{"compound": "Ba1 N2 O2 Sr4", "space_group": "C2/m, #12", "method": "PBEsol0", "calculated min. direct gap [eV]": 2.157}
{"compound": "zinc blende SiGe", "system": "uniaxial strain ∥ [110]: +1.5%", "method": "MS2", "calculated min. direct gap [eV]": 2.325}
{"compound": "Bi1 In1 Se3", "space_group": "R3m, #160", "method": "r2SCANh", "calculated min. direct gap [eV]": 1.465}
{"compound": "As2 Cu1 Ga3 Se2", "space_group": "P4̄m2, #115", "system": "P = 3 GPa", "method": "SCAN0", "calculated min. direct gap [eV]": 2.076}
{"compound": "Al3 As3 In2 P2", "space_group": "R3m, #160", "method": "rSCAN", "calculated min. direct gap [eV]": 1.329}
{"compound": "wurtzite BeO", "space_group": "P63mc", "experiment": "band gap = 10.6 eV (wurtzite)", "method": "HSE06", "calculated min. direct gap [eV]": 9.523}
{"compound": "As2 Br1 H1 Sr4", "space_group": "R3̄m, #166", "method": "DD-PBE0", "calculated min. direct gap [eV]": 2.600}
{"compound": "Ag1 As1 Sr2", "space_group": "R3̄m, #166", "system": "fixed Sr₂AgP cell", "method": "B1WC", "calculated min. direct gap [eV]": 1.040}
{"compound": "O4 Rh1 Ta1", "space_group": "I4₁md, #109", "method": "HSE06", "calculated min. direct gap [eV]": 2.766}
{"compound": "Br5 Cl1 Sn2 Sr1", "space_group": "Cm, #8", "method": "HSE06", "calculated min. direct gap [eV]": 3.456}
{"compound": "K3TaSeTe3", "space_group": "R3m", "system": "+0.8% uniaxial strain along [1-100]", "method": "HSE06", "calculated min. direct gap [eV]": 2.045, "strain energy [meV atom⁻¹]": -0.044, "stress along the uniaxial loading direction (positive for tension) [GPa]": -0.052}
{"compound": "Ga1 N5 Sc4", "space_group": "Immm, #71", "method": "HSE06", "calculated min. direct gap [eV]": 1.908}